Computed values

At the MS2 level, FeB-type YNi shows a mean atomic volume of 19.8 A^3/atom. As measured, YNi (Pnma) has a volume of 20.34 Å³/atom (diffraction). At the vdW-DF-cx level, alpha-titanium silicon carbide shows an E$_{form}$ of -0.94 eV atom⁻¹. At the PBEsol level, Ba$_3$InS$_4$Cl [I4/mcm] shows an E$_{form}$ of -1.84 eV atom⁻¹. According to r2SCAN, corrected for spin-orbit coupling, CsPbI$_2$Br [Pnma] has an E$_{form}$ of -1.24 eV atom⁻¹.